With HSE06, we obtain for AuInSe$_{4}$ in No. 12 (remark: doubtful: it relaxed to a cell whose proportions differ from the given one's by over 8%) a cell volume per atom of 25.1 Å³ per atom.

With PET-OMAD-S (machine-learned potential), we obtain for Sn$_{3}$SiGe$_{4}$ in No. 8 (P = 0.5 GPa) a wavenumber of the lowest-lying optical phonon at the Brillouin zone centre (negative if imaginary) of 26.83 1/cm.

With r2SCAN+D3(BJ), we obtain for AlTe in No. 166 a calculated band gap E$_{g}$ of 1.27 eV.

With rev-vdW-DF2, we obtain for FrKBrCl in No. 10 (remark: doubtful: it includes the strain energy of another functional's geometry) a ΔE$_{mix}$ vs. R$\bar{3}$m FrKCl$_{2}$ and R$\bar{3}$m FrKBr$_{2}$ of 8.817 meV atom⁻¹.

Calculations on ScGaAlN3 in P3m1 (+1.5% biaxial strain in the (0001) plane, other dimensions held) with DSH yield a calculated direct band gap of 3.704 eV.

Calculations on Be$_{3}$As$_{2}$ in No. 194 with LDA (remark: without LO-TO splitting) yield a highest-frequency Γ mode without LO–TO splitting of 661 1/cm.

Calculations on ZnAu in P-3m1 (3 + 3 superlattice) with optB88-vdW yield a DOS near E$_{F}$ (about ±0.4 eV) of 0.309 states/eV per atom.

With GGA-PBEsol, we obtain for Y$_{6}$In$_{2}$GaP$_{3}$ in No. 12 (+1% biaxial strain parallel to (010)) (remark: without LO-TO splitting) a highest-frequency Γ mode without LO–TO splitting of 312 1/cm.

Calculations on NbSn$_{3}$S$_{8}$ in No. 164 (P = 1 GPa) with HSE06+D3(BJ) yield a cell volume per atom of 20.8 Å³ per atom.

With GGA-PBEsol, we obtain for Ru4Al3Ge in Pmmm a compression modulus of 227 GPa.

With r2SCAN+rVV10+SOC, we obtain for MgPb$_{2}$ZnTe$_{4}$ in No. 160 a cell volume per atom of 37.1 Å³ per atom.

Calculations on Cs$_{2}$MgH$_{4}$ in No. 139 (under uniaxial strain of +0.8% in the [100] direction) with HSE06 yield a calculated direct band gap of 4.184 eV, an energy difference ΔE with respect to the unstrained lattice of 0.121 meV atom⁻¹ and a tension-positive uniaxial stress of 0.243 GPa.

Calculations on Ba$_{2}$AlTaO$_{6}$ in No. 225 with HSE06 yield a calculated band gap E$_{g}$ of 5.23 eV.

Calculations on InGa$_{3}$Al$_{4}$Sb$_{8}$ in No. 160 with PET-OMat-S (machine-learned potential) yield a wavenumber of the lowest-lying optical phonon at the Brillouin zone centre (negative if imaginary) of 22.77 1/cm, a directionally averaged lattice thermal conductivity κ$_{L}$ at 300 K of 11.18 W m⁻¹ K⁻¹, a basal-plane (⊥ c) lattice thermal conductivity at T = 300 K of 12.90 W m⁻¹ K⁻¹, a κ$_{L}$,c(300 K) of 7.754 W m⁻¹ K⁻¹ and an orientation-averaged phonon thermal conductivity at 300 K for isotopically pure material of 11.31 W m⁻¹ K⁻¹.

Calculations on YAl$_{3}$N$_{4}$ in No. 160 with r2SCAN+D3(BJ) (remark: without LO-TO splitting) yield a highest-frequency Γ mode without LO–TO splitting of 844 1/cm.

Calculations on Cu$_{2}$Au$_{7}$ in No. 162 with LDA yield a DOS near E$_{F}$ (about ±0.4 eV) of 0.270 states/eV per atom.

With HSE06, we obtain for BaCuSn in P4/nmm an elastic modulus C$_{33}$ of 42.69 GPa, an elastic modulus C$_{44}$ of 15.12 GPa, an isotropic Poisson ratio (VRH) of 0.244, an isotropic aggregate V$_{P}$ of 3.146 km/s, a shear sound speed (polycrystalline) of 1.831 km/s and a Debye temperature from elastic constants of 196.2 K.

Calculations on MgSc$_{2}$SnO$_{6}$ in No. 146 with LDA (remark: doubtful) yield a direction-averaged hole mass m$_{h}$ (harmonic mean) of 5.749 m_e.

Calculations on BaSc$_{2}$ZnSe$_{5}$ in No. 140 with HSE06 yield a calculated band gap E$_{g}$ of 0.77 eV.

Calculations on MgPb$_{3}$S$_{2}$Se$_{2}$ in No. 25 with vdW-DF2 yield a cell volume per atom of 29.2 Å³ per atom.

Calculations on NaAg$_{3}$Cl$_{3}$Br in No. 123 with HSE06+BSE yield an E$_{b}$ (lowest direct exciton) of 0.508 eV and a refractive index at λ = 589 nm from the Bethe–Salpeter equation of 2.144.

With optB88-vdW, we obtain for LiVS$_{3}$ in No. 8 a compression modulus of 26 GPa.

With GGA-PBEsol, we obtain for Y$_{2}$OSeF$_{2}$ in No. 166 a compression modulus of 116 GPa.

Calculations on In$_{2}$BNP$_{2}$ in No. 8 (under uniaxial strain of -1.5% in the [001] direction) with HSE06 yield a calculated direct band gap of 0.718 eV, an energy difference ΔE with respect to the unstrained lattice of 1.544 meV atom⁻¹ and a tension-positive uniaxial stress of -1.919 GPa.

With r²SCAN, we obtain for K$_{2}$Ca$_{2}$AsP in No. 115 (remark: doubtful) a direction-averaged hole mass m$_{h}$ (harmonic mean) of 1.419 m_e.

With GGA-PBEsol, we obtain for Bi$_{2}$O$_{2}$Te in No. 69 a shear sound speed (polycrystalline) of 1.998 km/s and a Debye temperature from elastic constants of 245.0 K.

With r2SCAN+rVV10, we obtain for Pb$_{2}$ZrNbO$_{6}$ in No. 160 a ΔE$_{f}$ of -2.46 eV atom⁻¹.

With r²SCAN, we obtain for KBiW$_{2}$O$_{8}$ in No. 82 (remark: doubtful: two programs disagree under PBEsol) a direction-averaged hole mass m$_{h}$ (harmonic mean) of 2.067 m_e.

With GGA-PBEsol, we obtain for Fr2AgBiBr5Cl in I4mm a cell volume per atom of 34.5 Å³ per atom.

As measured, SrSi2 (P4332) has a volume of 23.04 Å³/atom (diffraction). With OFR2, we obtain for SrSi2 in R-3m a cell volume per atom of 23.7 Å³ per atom.

With rSCAN, we obtain for Fe$_{2}$Rh in No. 227 a DOS near E$_{F}$ (about ±0.2 eV) of 1.033 states/eV per atom, a spin polarization around the Fermi energy of -74.03 % and a maximum local spin moment of 2.866 μB.

In experiments on unstrained La2O3 (Ia-3), the volume is 18.62 Å³/atom (diffraction). Calculations on hexagonal La$_{2}$O$_{3}$ (+0.8% biaxial strain parallel to (10$\bar{1}$0)) with PET-OMat-S (machine-learned potential) yield a cell volume per atom of 16.7 Å³ per atom.